Calculated properties

Mg2SiO4 [Cmc21], at 5 GPa
functional: MS1
cell volume per atom: 8.5 Å^3/atom
expt.: Mg2SiO4 (Pnma) at ambient pressure: volume 10.37 Å³/atom (295 K, diffraction)

TaW2MoN4 [Amm2]
functional: hybrid DFT (HSE06)
cell volume per atom: 10.2 Å^3/atom

rocksalt InN [Fm-3m], +0.5% [111] uniaxial strain
functional: TM
cell volume per atom: 12.7 Å^3/atom
expt.: unstrained InN (P63mc): volume 15.39 Å³/atom (diffraction)

kesterite Cu2ZnSnS4, (001) plane strained biaxially by +1.2%
functional: BEEF-vdW
cell volume per atom: 21.1 Å^3/atom
expt.: unstrained Cu2ZnSnS4 (I-4): volume 20.02 Å³/atom (293 K, diffraction)

MgHgS2 [C2/m]
functional: SG4
cell volume per atom: 21.3 Å^3/atom

ScInAl2O6 [P-3m1]
functional: r2SCAN+rVV10
cell volume per atom: 10.5 Å^3/atom

CoPt7 [I4/mmm]
functional: EAM (force field)
cell volume per atom: 14.5 Å^3/atom

YScSe2 [Cm]
functional: DFT (r2SCAN)
cell volume per atom: 22.3 Å^3/atom

Sc2Mn2CoNi3 [Fmmm]
functional: SevenNet-l3i5 (machine-learned potential)
remark: doubtful: it relaxed to a cell whose proportions differ from the given one's by over 8%
cell volume per atom: 13.6 Å^3/atom

delafossite CuGaO2 [R-3m], at 10 GPa
functional: DFT (r2SCAN)
cell volume per atom: 10.3 Å^3/atom
expt.: CuGaO2 (R-3m) at ambient pressure: volume 11.32 Å³/atom (diffraction)

MgCd2Zn2O5 [R3m], (10-10) plane strained biaxially by +1%
functional: DFT (r2SCAN)
cell volume per atom: 13.6 Å^3/atom

InAlPAs [P3m1], -4.5% uniaxial strain along [1-100]
functional: DFT (r2SCAN)
cell volume per atom: 23.7 Å^3/atom